At the PBE+rVV10L level, ReSTe [No. 186] shows a ΔEf of -0.06 eV atom⁻¹. According to DFT-PBEsol, WMo2 [No. 69] has a volume of 15.5 Å³/atom. According to DFT-PBEsol, Ga2Al2N3As [No. 6] has a DOS within ~0.4 eV of EF of 0.065 states/eV per atom. According to DFT-r2SCAN, GaCl2(001) surface [No. 52] (film 14.2 angstroms in thickness) has a surface energy per unit area of 0.05 J/m2. According to PBE+D3(BJ), ordered Cd0.5Hg0.5Te [No. 8] has a calculated occupied-unoccupied gap of 0.000 eV. According to PBE+D3(BJ), a bromine-for-selenium substitution (Br_Se) (site 2 of 3) in HfSnSSe3 [No. 156] (dopant: Br, 8.33%) (remark: doubtful) has a net μ_spin per cell of 0.332 μ_B and a largest atomic spin magnetic moment of 0.054 μ_B. According to optB88-vdW, a neutral tin vacancy (V_Sn) in ordered HfSn0.5Si0.5O4 [No. 119] (48 atoms per supercell, pure elements as reference) (remark: doubtful: it includes the strain energy of another functional's geometry) has an energy of formation of 9.82 eV. At the Stillinger-Weber (force field) level, ordered ZnS0.4Te0.6 [No. 160] (remark: without LO-TO splitting) shows a highest Γ-point phonon frequency of 413 cm-1. In experiments on bulk ZnSe (wurtzite, P63mc), the band gap is 2.8 eV. At the DFT-PBEsol level, 2H-ZnSe(10-10) surface (film 3.4 angstroms in thickness) shows a calculated minimum direct band gap of 2.284 eV. According to DFT-PBE, an indium-for-tin substitution (In_Sn) in a sheet of ZrSnSe4 (1 in every 6 substituted) (remark: doubtful: it includes the strain energy of another functional's geometry) has a ΔE_sub of 0.05 eV. At the DFT-PBE level, the (10-11) surface of Hf2P2S [P-3m1] (12.4 Å film) shows an average distance from each atom to its closest neighbor of 2.466 Å, a distance between the top and bottom atomic planes of the slab of 11.55 Å and a minimum interatomic distance of 2.200 Å. At the DFT-PBEsol level, ordered Mg0.25Cd0.75Se0.5Te0.375S0.125 [No. 8] shows a volumetric mass density of 5.147 g/cc, an average distance from each atom to its closest neighbor of 2.606 Å, a unit-cell edge length a of 14.24 Å, a b lattice parameter of 8.717 Å, a cell parameter along the c axis of 10.38 Å and a β (conventional cell) of 133.3 °. According to DFT-r2SCAN, ordered LiGa0.5Al0.5O2(010) surface [No. 12] (film 7.2 angstroms in thickness) has an ionization energy of 6.12 eV. According to DFT-PBEsol, an oxygen-for-nitrogen substitution (O_N) (next to 2 Hf and 4 Ti) in ordered Hf0.25Ti0.75N [No. 12] (dopant: O, 12.5%) has a DOS within ~0.4 eV of EF of 0.380 states/eV per atom. At the DFT (LDA) level, a chlorine-for-tellurium substitution (Cl_Te) in ordered Cd0.5Hg0.5Se0.5Te0.5 [No. 25] (dopant: Cl, 25%) shows a calculated occupied-unoccupied gap of 0.000 eV. At the SevenNet-l3i5 (machine-learned potential) level, a silver-for-magnesium substitution (Ag_Mg) in MgVAs2 [No. 194] (1 in every 8 substituted) shows a ΔE_sub of 0.86 eV. According to DFT-PBE, ordered Mg0.2Hg0.8Te(100) surface [No. 119] (film 9.2 angstroms in thickness) has an electron affinity of 3.94 eV. Experiment gives Mg0.5Zn0.5O (alloy, P63mc) a band gap of 4.5 eV (film). At the r²SCAN+D3(BJ)-ATM level, ordered Mg0.5Zn0.5O(11-20) surface [No. 166] (film 7.5 angstroms in thickness) shows a calculated minimum direct band gap of 1.320 eV. At the WC level, the (100) surface of CaCo2As2 [I4/mmm] (8.0 Å film) shows a magnetic moment of 0.00 μ_B/atom. According to DFT-PBE, InScGa2Al2N6 [No. 8] has a calculated bandgap energy of 1.86 eV. At the r²SCAN+SOC level, TiZnTe4(100) surface [No. 10] (film 17.7 angstroms in thickness) shows a DOS within ~0.2 eV of EF of 0.448 states/eV per atom. At the DFT (LDA) level, FeNiB2(100) surface [No. 31] (film 7.7 angstroms in thickness) (remark: doubtful) shows a DOS within ~0.2 eV of EF of 0.513 states/eV per atom. According to DFT-PBEsol, Ga3Al3Sb2P4 [Cm] (remark: doubtful) has a hole effective mass (harmonic mean over directions) of 0.364 m_e. At the SevenNet-0 (machine-learned potential) level, a neutral germanium vacancy (V_Ge) (next to 3 Se and 3 Te) in SnGe2SeTe2 [No. 156] (24 atoms per supercell, pure elements as reference) (remark: doubtful: it includes the strain energy of another functional's geometry) shows an energy of formation of 0.19 eV. According to revPBE, the (100) surface of TiNiSi2 [Pmn21] (3.8 Å film) has a work function Φ of 4.40 eV. According to DFT-r2SCAN, the (10-10) surface of wurtzite MgTe [P63mc] (11.9 Å film) has a surface energy per unit area of 0.35 J/m2. At the DFT-PBE level, Cu2NiSn(100) surface [No. 31] (film 4.3 angstroms in thickness) shows a DOS within ~0.2 eV of EF of 0.592 states/eV per atom. According to DFT-r2SCAN, a manganese-for-germanium substitution (Mn_Ge) (next to 1 Ge and 3 Sn) in ordered Ge0.75Sn0.25 [No. 156] (1 in every 27 substituted) has a DOS within ~0.4 eV of EF of 0.115 states/eV per atom, a spin polarisation of the electronic states near the Fermi level of 12.71 %, a net μ_spin per cell of 3.509 μ_B and a largest atomic spin magnetic moment of 3.555 μ_B. According to DFT-r2SCAN, a neutral Si vacancy (site 1 of 5) in SnSi5C6 [Cm] (36-atom cell, from the pure elements) has an energy of formation of 7.40 eV. At the DFT-PBE level, the (001) surface of BaSn [Cmcm] (9.5 Å film) shows a work function Φ of 2.98 eV. According to DFT-r2SCAN, a selenium-for-antimony substitution (Se_Sb) (site 2 of 2) in ordered GaAs0.5Sb0.5 [No. 160] (1 in every 8 substituted) (remark: doubtful) has a ΔE_sub of -0.11 eV. According to DFT-PBE, a neutral As vacancy in CuPt-ordered Ga2PAs [R3m] (28-atom cell, from the pure elements) has an energy of formation of 3.00 eV.